Simulation summary

tetragonal Ge3C (space group P-4m2) by PET-OMAD-S (machine-learned potential) (remark: without LO-TO splitting) => highest optical phonon frequency at Γ 562 1/cm
diamond cubic Sn, under biaxial strain of +0.75% in the (001) plane by GFN1-xTB (tight binding) (remark: without LO-TO splitting) => highest optical phonon frequency at Γ 213 1/cm; vs experimental value: Sn (diamond cubic (alpha-Sn), Fd-3m): highest zone-centre phonon = 198 cm⁻¹ (film, 300 K, Raman spectroscopy)
monoclinic ScGaAl2N4 (space group Pm) by GGA-PBEsol (remark: without LO-TO splitting) => highest optical phonon frequency at Γ 713 1/cm
cubic ScAl3N4 (space group Pm-3m) by PW91 (remark: without LO-TO splitting) => highest optical phonon frequency at Γ 693 1/cm
trigonal LaSc2N3 (space group P-3m1) by GGA-PBEsol (remark: without LO-TO splitting) => highest optical phonon frequency at Γ 577 1/cm
hexagonal InAlS3 (space group P6_3/mmc), -1% [11-20] uniaxial strain by GGA-PBEsol (remark: without LO-TO splitting) => highest optical phonon frequency at Γ 454 1/cm
hexagonal TaCu (space group P-6m2) by EAM (force field) (remark: without LO-TO splitting) => highest optical phonon frequency at Γ 238 1/cm
cubic Ta3AlC (space group Pm-3m) by r²SCAN (remark: without LO-TO splitting) => highest optical phonon frequency at Γ 694 1/cm
trigonal Na2LiF3 (space group P-3m1), under biaxial strain of +2% in the (0001) plane by GGA-PBE (remark: without LO-TO splitting) => highest optical phonon frequency at Γ 460 1/cm
3R-MoSe2, under biaxial strain of -1.5% in the (0001) plane by PBE+D3(BJ) (remark: without LO-TO splitting) => highest optical phonon frequency at Γ 350 1/cm; vs experimental value: MoSe2 (monolayer, P63/mmc): highest zone-centre phonon = 355.1 cm⁻¹ (monolayer, 4 K, near-resonant Raman)
wurtzite ZnSe, under biaxial strain of -0.75% in the (0001) plane by GGA-PBEsol (remark: without LO-TO splitting) => highest optical phonon frequency at Γ 215 1/cm; vs experimental value: unstrained ZnSe (zincblende, F-43m): highest zone-centre phonon = 207 cm⁻¹ (Raman scattering)
tetragonal Ag4HfS4 (space group I-42m) by PET-OMAD-S (machine-learned potential) (remark: without LO-TO splitting) => highest optical phonon frequency at Γ 383 1/cm
tetragonal ScPb2TaO6 (space group P4/mmm) by SevenNet-0 (machine-learned potential) (remark: without LO-TO splitting) => highest optical phonon frequency at Γ 735 1/cm; vs experimental value: ScPb2TaO6 (Fm-3m): highest zone-centre phonon = 830 cm⁻¹ (Raman scattering)
cubic NbC, at p = 1.5 GPa by CHGNet 0.3.0 (machine-learned potential) (remark: without LO-TO splitting) => highest optical phonon frequency at Γ 130 1/cm; vs experimental value: NbC (Fm-3m) at ambient pressure: zone-centre TO phonon = 17 THz (zone-centre optical mode, TO and LO not distinguished)
orthorhombic In4PAs3 (space group Cmm2), under biaxial strain of +2.4% in the (100) plane by GGA-PBE (remark: without LO-TO splitting) => highest optical phonon frequency at Γ 277 1/cm
Fe2CoPd (space group P4/mmm) by EAM (force field) (remark: without LO-TO splitting) => highest optical phonon frequency at Γ 258 1/cm
cubic Pd6MnO8 (space group Fm-3m) by PET-OMat-S (machine-learned potential) (remark: without LO-TO splitting) => highest optical phonon frequency at Γ 478 1/cm
monoclinic SbOF (space group P2_1/c) by PBE+D3(BJ) (remark: without LO-TO splitting) => highest optical phonon frequency at Γ 572 1/cm
cubic KHgCl3 (space group Pm-3m) by vdW-DF-cx (remark: without LO-TO splitting) => highest optical phonon frequency at Γ 278 1/cm
orthorhombic HfGeO4 (space group Cmmm) by DFT-LDA (remark: without LO-TO splitting) => highest optical phonon frequency at Γ 821 1/cm
PtSe2, 2D sheet, in-plane εxx = εyy = -0.75% by PET-OMat-S (machine-learned potential) (remark: without LO-TO splitting) => highest optical phonon frequency at Γ 222 1/cm
TaPt3 (space group Pm-3m) by GGA-PBEsol (remark: without LO-TO splitting) => highest optical phonon frequency at Γ 162 1/cm
TiSi2O6 (space group C2), +0.75% biaxial strain in the (001) plane by PET-MAD-S 1.6 (machine-learned potential) (remark: without LO-TO splitting) => highest optical phonon frequency at Γ 1061 1/cm
Ba2ZrTiO6 (space group P4mm), -1% biaxial strain in the (110) plane by PET-OMAD-S (machine-learned potential) (remark: without LO-TO splitting) => highest optical phonon frequency at Γ 751 1/cm